Computed values

We ran CAM-B3LYP on Ag₄TeO₄S (space group P2₁3) and found that its calculated largest Eg near the Fermi energy is 4.705 eV and its calculated E_gap (HOMO-LUMO) is 4.705 eV.
We ran HSE06 hybrid DFT on Hg replacing Zn in ordered Cd₀.₅Zn₀.₅SiAs₂ (space group I4̄) (sublattice concentration 1/8) and found that its calculated largest Eg near the Fermi energy is 1.597 eV and its calculated E_gap (HOMO-LUMO) is 1.597 eV.
In the lab, undoped La2S3 (phase not stated) shows a band gap of 3.0 eV. When the neutral S self-interstitial in lanthanum sesquisulfide (La₂S₃) (space group C2/m) (30-atom simulation cell) is calculated with DFT (PBEsol), the calculated largest Eg near the Fermi energy is 1.731 eV and the calculated E_gap (HOMO-LUMO) is 1.731 eV.
We ran HSE06 hybrid DFT on Se replacing I in K₂TeI₄ (space group I4/mmm) (sublattice concentration 1/16) and found that its calculated largest Eg near the Fermi energy is 1.158 eV, its calculated E_gap (HOMO-LUMO) is 1.079 eV, its net spin magnetic moment per cell is 1 μ_B and its largest local spin magnetic moment μ_spin is 0.355 μ_B.
When S replacing N (next to 4 Sc) in ordered Sc₀.₅Al₀.₅N (space group R3m) (sublattice concentration 1/16) is calculated with B3LYP, the calculated largest Eg near the Fermi energy is 2.115 eV, the calculated E_gap (HOMO-LUMO) is 1.711 eV, the net spin magnetic moment per cell is 1 μ_B and the largest local spin magnetic moment μ_spin is 0.112 μ_B.
We ran WC on Te substituting for Br (1-fold site) in MgInBr3 (space group Pnma) (4.17% Te) and found that its calculated largest Eg near the Fermi energy is 1.153 eV and its calculated E_gap (HOMO-LUMO) is 0.156 eV.
We ran B1WC on Hf replacing La in Ba₂LaRuO₆ (space group P1̄) (sublattice concentration 1/4) (remark: not the ground state) and found that its calculated largest Eg near the Fermi energy is 1.113 eV, its calculated E_gap (HOMO-LUMO) is 0.000 eV, its net spin magnetic moment per cell is 11 μ_B and its largest local spin magnetic moment μ_spin is 2.014 μ_B.
When Ga replacing Al in Rb₆AlSb₃ (space group P2₁/m) (sublattice concentration 1/4) is calculated with HISS, the calculated largest Eg near the Fermi energy is 1.051 eV and the calculated E_gap (HOMO-LUMO) is 1.051 eV.
We ran MS2 on a sheet of LiH2N and found that its calculated largest Eg near the Fermi energy is 3.364 eV and its calculated E_gap (HOMO-LUMO) is 3.364 eV.
When Sb replacing P (site 1 of 2) in sodium yttrium pyrophosphate (NaYP₂O₇) (space group P2₁) (sublattice concentration 1/8) is calculated with B3LYP, the calculated largest Eg near the Fermi energy is 5.819 eV and the calculated E_gap (HOMO-LUMO) is 5.819 eV.
In the lab, undoped ZnS (6H, P63mc) shows a band gap of 3.84 eV. When Pt substituting for Zn (site 1 of 3) in 6H-ZnS (space group P63mc) (4.17% Pt) is calculated with HSE06 hybrid DFT, the calculated largest Eg near the Fermi energy is 1.347 eV, the calculated E_gap (HOMO-LUMO) is 0.000 eV and the largest local spin magnetic moment μ_spin is 0.951 μ_B.
We ran HSE06 hybrid DFT on Rb₂Mn₃O₄ (space group P1̄) (remark: not the ground state) and found that its calculated largest Eg near the Fermi energy is 1.321 eV, its calculated E_gap (HOMO-LUMO) is 1.321 eV and its largest local spin magnetic moment μ_spin is 4.260 μ_B.
Experiment gives undoped Ta2O5 (phase not stated) a band gap of 4.0 eV. We ran DD-RSH-CAM on Mo replacing Ta in tantala (Ta₂O₅) (space group Cmmm) (doped with 25% molybdenum) (remark: doubtful) and found that its calculated largest Eg near the Fermi energy is 2.321 eV.
We ran HSE06 hybrid DFT on Hf substituting for Sc in NaScP2S6 (space group Fdd2) (1 in 4) and found that its calculated largest Eg near the Fermi energy is 2.683 eV, its calculated E_gap (HOMO-LUMO) is 0.950 eV, its net spin magnetic moment per cell is 1 μ_B and its largest local spin magnetic moment μ_spin is 0.399 μ_B.
In the lab, undoped Ga2S3 (α) shows a band gap of 3.42 eV (77 K, transmission and reflectivity). We ran HSE06 hybrid DFT on Te replacing Ga (site 1 of 2) in hexagonal gallium(III) sulfide (sublattice concentration 1/12) and found that its calculated largest Eg near the Fermi energy is 0.952 eV and its calculated E_gap (HOMO-LUMO) is 0.000 eV.
In the lab, undoped Si3N4 (c (cubic), Fd-3m) shows a band gap of 4.8 eV. We ran HSE06 hybrid DFT on Sb replacing Si (4-fold site) in cubic silicon nitride (doped with 16.7% antimony) and found that its calculated largest Eg near the Fermi energy is 3.339 eV and its calculated E_gap (HOMO-LUMO) is 0.000 eV.
We ran MN15 on S substituting for O (site 3 of 3) in Cs3ReO5 (space group Cmcm) (1 in 20) and found that its calculated largest Eg near the Fermi energy is 4.681 eV and its calculated E_gap (HOMO-LUMO) is 4.681 eV.
As measured, CsCuBr3 (orthorhombic, face-sharing octahedral dimers, C2221) has a band gap of 1.8 eV (powder, 300 K, diffuse reflectance UV-Vis). When cesium copper tribromide (CsCuBr₃) (space group I4/mmm) is calculated with HISS, the calculated largest Eg near the Fermi energy is 3.374 eV and the calculated E_gap (HOMO-LUMO) is 0.579 eV.
We ran HSE06 hybrid DFT on AuAlS₂ (space group R3̄m) and found that its calculated largest Eg near the Fermi energy is 2.485 eV and its calculated E_gap (HOMO-LUMO) is 2.485 eV.
When Mg2GaPN4 (space group Pmn21) is calculated with HSE06 hybrid DFT, the calculated largest Eg near the Fermi energy is 4.058 eV and the calculated E_gap (HOMO-LUMO) is 4.058 eV.
We ran B1WC on a neutral vacant Cl site in RbMgIrCl₆ (space group P312) (27-atom simulation cell) and found that its calculated largest Eg near the Fermi energy is 2.645 eV, its calculated E_gap (HOMO-LUMO) is 2.645 eV, its net spin magnetic moment per cell is 1 μ_B and its largest local spin magnetic moment μ_spin is 0.710 μ_B.
We ran OFR2 on a neutral interstitial H atom in Mg₂OS (space group Pmmn) (32-atom simulation cell) and found that its calculated largest Eg near the Fermi energy is 3.288 eV and its calculated E_gap (HOMO-LUMO) is 0.000 eV.
When ZrTiSnS₆ (space group P3m1) is calculated with B3PW91, the calculated largest Eg near the Fermi energy is 1.630 eV and the calculated E_gap (HOMO-LUMO) is 1.630 eV.
When a sheet of HfSnPtSe6 is calculated with HSE06 hybrid DFT, the calculated largest Eg near the Fermi energy is 1.602 eV and the calculated E_gap (HOMO-LUMO) is 1.602 eV.
When S replacing O (next to 1 B and 1 P) in stillwellite-type barium borophosphate (sublattice concentration 1/15) is calculated with DFT (PBEsol), the calculated largest Eg near the Fermi energy is 5.352 eV and the calculated E_gap (HOMO-LUMO) is 5.352 eV.
When a neutral vacant Sc site in LaSc₂BiO₆ (space group Pmm2) (30-atom simulation cell) is calculated with DFT (PBEsol) (remark: doubtful), the calculated largest Eg near the Fermi energy is 1.503 eV.
Experiment gives undoped Al4C3 (R-3m) a band gap of 2.3 eV (single crystal, optical absorption). We ran r2SCAN meta-GGA on S replacing C (6-fold site) in rhombohedral aluminum carbide (sublattice concentration 1/21) and found that its calculated largest Eg near the Fermi energy is 1.274 eV and its calculated E_gap (HOMO-LUMO) is 0.000 eV.
We ran r2SCAN meta-GGA on Bi replacing Zn (site 1 of 3) in ordered Hg₀.₅Zn₀.₅Te (space group P1) (sublattice concentration 1/6) and found that its calculated largest Eg near the Fermi energy is 0.716 eV and its calculated E_gap (HOMO-LUMO) is 0.000 eV.
When a neutral S vacancy (site 1 of 5) in Hf4S5Se3 (space group P3m1) (36-atom cell) is calculated with r²SCAN+D3(BJ)-ATM (remark: doubtful), the calculated largest Eg near the Fermi energy is 0.711 eV.
Measurements on undoped SiC (4H, P63mc) find a band gap of 3.2 eV (300 K). We ran r2SCAN meta-GGA on W replacing Si (site 1 of 2) in 4H-silicon carbide (sublattice concentration 1/16) and found that its calculated largest Eg near the Fermi energy is 1.360 eV and its calculated E_gap (HOMO-LUMO) is 0.298 eV.
In the lab, In0.5Al0.5N (alloy, wurtzite, P63mc) shows an optical gap of 2.56 eV (film, sputtered on sapphire, degenerate n-type 10^20-10^21 cm-3, Burstein-Moss shifted). When Sc replacing In (site 1 of 2) in ordered In₀.₅Al₀.₅N (space group Pmm2) (sublattice concentration 1/12) is calculated with HSE06 hybrid DFT, the calculated largest Eg near the Fermi energy is 2.147 eV and the calculated E_gap (HOMO-LUMO) is 2.147 eV.
When Mg₂CdHg₄Te₇ (space group Cm) is calculated with r2SCAN meta-GGA, the calculated largest Eg near the Fermi energy is 0.208 eV and the calculated E_gap (HOMO-LUMO) is 0.208 eV.